Simulation summary

crystal & space group & system & theory & remark & mean atomic volume [Å^3/atom] & experiment \\
\hline
ScAlPAs & R3m & - & MACE-MPA-0+D3(BJ) (machine-learned potential) & - & 24.0 & - \\
LaYAg2 & P4/mmm & - & r2SCAN+SOC & - & 25.7 & - \\
PbO & P63mc & - & rev-vdW-DF2 & - & 23.0 & PbO (P4/nmm): volume = 19.63 Å³/atom (78 K, diffraction) \\
Mg6IrCu2 & P-3m1 & - & r2SCAN & - & 17.0 & - \\
Ag5AuO4 & C2/m & - & r2SCAN & - & 16.5 & - \\
half-Heusler ZrPdGe & F-43m & - & PBEsol & - & 18.8 & - \\
cubic trizirconium tetranitride & - & - & HSE06 & - & 10.9 & volume = 10.94 Å³/atom (diffraction) \\
Zr3AgZn2 & P4/mmm & - & PET-MAD-S 1.6 (machine-learned potential) & - & 18.9 & - \\
InAlS2 & C2/c & - & r2SCAN & - & 24.8 & - \\
LaAuZnGa2 & I-4m2 & - & r2SCAN & - & 20.2 & - \\
Rb4SeTe & R-3m & -2.4% biaxial strain in the (11-20) plane & HSE06 & - & 46.6 & - \\
CaMg2La & Fm-3m & - & PET-OMAD-S (machine-learned potential) & - & 30.1 & - \\
NbTiCN & R3m & - & r2SCAN & - & 10.4 & - \\
aluminum orthovanadate & F-43m & -1% biaxial strain in the (001) plane & r2SCAN & - & 20.8 & - \\
Pt2Cu3 & R-3m & - & r2SCAN & - & 13.3 & - \\
ε-dititanium nitride & - & -1.5% uniaxial strain along [110] & PET-OMat-S (machine-learned potential) & - & 12.3 & unstrained Ti2N (P42/mnm): volume = 12.37 Å³/atom (diffraction) \\
TiGaB & P-6m2 & - & r2SCAN & - & 12.2 & - \\
Ba2BiNbO6 & R-3 & - & MACE-MPA-0 (machine-learned potential) & - & 16.4 & - \\
Cu2Al2SeTe3 & C2 & - & CAM-B3LYP & - & 26.5 & - \\
dicalcium cuprate & Immm & -1% uniaxial strain along [100] & r2SCAN & - & 12.3 & unstrained Ca2CuO3 (Immm): volume = 12.56 Å³/atom (diffraction) \\
Ti5VNiPd & Pmm2 & +1.5% biaxial strain in the (100) plane & r2SCAN+SOC & - & 15.2 & - \\
CaLaAsS & R3m & - & PBEsol & - & 25.9 & - \\
Ir2CuSn & Fm-3m & - & HSE06 & - & 14.8 & - \\
LaTlSTe & R3m & - & PBEsol & - & 31.9 & - \\
yttrium monoaluminate & P3m1 & - & r2SCAN & - & 12.2 & YAlO3 (P63/mmc): volume = 12.34 Å³/atom (diffraction) \\
Mg2Hg2ZnS5 & R3m & - & r2SCAN & - & 23.3 & - \\
RhPt2Si & C2/m & - & PBEsol & - & 14.0 & - \\
Cd3HgS2Te2 & P3m1 & -1% uniaxial strain along [0001] & AM05 & - & 29.7 & - \\
MgTi3N & Pm-3m & - & mBEEF & - & 14.4 & - \\
CoPtSi & F-43m & - & r2SCAN & - & 13.6 & - \\
TaPt2 & Cmcm & - & r2SCAN+SOC & - & 16.1 & volume = 15.90 Å³/atom (diffraction) \\
La2PdGa & Amm2 & - & SevenNet-l3i5 (machine-learned potential) & doubtful: it relaxed to a cell whose proportions differ from the given one's by over 8% & 26.9 & - \\